Calculated properties

1. Cr2Ag2SbS6 (#12): DFT-LDA maximum local spin moment 2.993 μB
2. CaBiS2Br (010) surface (#12), t_film = 4.0 Å: HSE06 hybrid DFT ⟨dNN⟩ 2.624 Å, separation of the film's two opposite outermost atomic planes 3.113 Å, minimum atomic pair distance r_min 2.510 Å
3. V2FePt3 (#65): DFT (PBEsol) (remark: not the ground state) vL (polycrystal) 5.300 km/s, transverse sound velocity vt of the polycrystalline aggregate 3.030 km/s, Debye temperature derived from elastic moduli 420.5 K
4. InYZn (P-62m): DFT (PBEsol) average volume per atom 21.5 Å³ per atom
5. W2VSnS8 (#44), neutral vanadium-on-W antisite defect, 24 atoms per supercell: MS-B86bl near-Fermi-level density of states (DOS, window half-width ≈ 0.4 eV) 0.326 states/eV per atom, spin polarization near EF 22.39 %, net spin magnetic moment per cell 2.513 μB, maximum local spin moment 1.279 μB
6. SrW2O6 (010) surface (#12), t_film = 4.4 Å: v2-sregTM conduction band minimum below the vacuum level 3.85 eV
7. Pd4CuNiIn6 (#139): r2SCAN meta-GGA average volume per atom 16.9 Å³ per atom
8. In3GaAs4 (11-20) surface (#156), t_film = 4.2 Å: r2SCAN+D4 calculated lowest direct band-gap energy E_dir 2.070 eV; vs expt.: bulk In3GaAs4 (alloy, F-43m): band gap 0.57 eV (13 K, photoluminescence)
9. Ti2FePtSb2 (110) surface (#122), t_film = 8.5 Å: LDA+U ionization potential 4.64 eV
10. YPd2Sn2 (P4/nmm), (100) surface, 4.4 Å film: rev-vdW-DF2 (remark: doubtful: it includes the strain energy of another functional's geometry) surface formation energy 0.94 J/m²
11. WIr2Al (110) surface (#123), t_film = 6.0 Å: SCAN+rVV10 workfunction 5.10 eV
12. YNbSn (P4/nmm), (100) surface, 4.2 Å film: DFT (PBEsol) surface formation energy 1.62 J/m²
13. LaScTiIr2 (100) surface (#119), t_film = 6.4 Å: r2SCAN meta-GGA ⟨dNN⟩ 2.640 Å, separation of the film's two opposite outermost atomic planes 4.459 Å, minimum atomic pair distance r_min 2.434 Å
14. LaYFe2CGe2 (010) surface (#8), t_film = 10.0 Å: DFT (PBEsol) near-Fermi-level density of states (DOS, window half-width ≈ 0.2 eV) 0.764 states/eV per atom, spin polarization near EF -8.09 %, maximum local spin moment 1.091 μB
15. Mo2RhNi (#47), neutral Ni vacancy (V(Ni)), 32 atoms per supercell: r2SCAN+rVV10 near-Fermi-level density of states (DOS, window half-width ≈ 0.4 eV) 0.734 states/eV per atom
16. Nb2Mo (#139): HSE06 hybrid DFT near-Fermi-level density of states (DOS, window half-width ≈ 0.2 eV) 0.736 states/eV per atom, mean Fermi speed 6.118 10⁵ m/s
17. Ge2Si2C (Imm2): DFT (PBEsol) bulk modulus K 106 GPa
18. RuPtO4 (#109), neutral Ru vacancy (V(Ru)), 24 atoms per supercell: r2SCAN meta-GGA mean outward displacement of first-shell atoms from the defect site 0.121 Å, maximum change in position of a host atom 0.254 Å
19. Ge5Si2C9 (#6), Li substituting for Si (Li(Si)) (next to 1 C), 12.5% Li doping: HSE06 hybrid DFT near-Fermi-level density of states (DOS, window half-width ≈ 0.4 eV) 0.110 states/eV per atom
20. SrAu2Sn2 (010) surface (#11), t_film = 6.9 Å: HSEsol (remark: doubtful: it includes the strain energy of another functional's geometry) surface formation energy 0.83 J/m²
21. Cd5STe4 (#8), P substituting for Te (P(Te)) (site 2 of 4), 1 out of 12: SevenNet-l3i5 (machine-learned potential) substitutional energy 0.91 eV
22. MgY3Cu8 (#8), Ag substituting for Cu (Ag(Cu)) (site 3 of 4), 1 out of 24: PET-OMAD-S (machine-learned potential) substitutional energy 0.09 eV
23. monocalcium aluminate (#11), Zr substituting for Al (Zr(Al)) (site 2 of 2), 1 out of 8: DFT (PBEsol) (remark: doubtful: differences from other cells or methods may come from unequal k-meshes, smearings or other settings) maximum local spin moment 0.253 μB
24. Rh4P4SeS3 (#146): BEEF-vdW E_f -0.66 eV per atom